Compound	Symmetry	Method	Result	expt.
thorium brannerite (ThTi<sub>2</sub>O<sub>6</sub>)	-	r2SCAN+rVV10	mean atomic volume 12.8 Å3/atom	volume = 12.84 Å³/atom (diffraction)
RbLaAu<sub>2</sub>Hg<sub>2</sub>	P-3m1	r²SCAN	net magnetization 0.00 Bohr magnetons per atom	-
K4ZrSe4	P-43m	r²SCAN	density 3.04 g/cm³; decomposition energy (negative if stable) 80 meV atom⁻¹; cohesive energy 3.59 eV per atom	-
KAlO2	Ima2	r²SCAN	mean atomic volume 14.5 Å3/atom	KAlO2 (Pbca): volume = 14.35 Å³/atom (diffraction)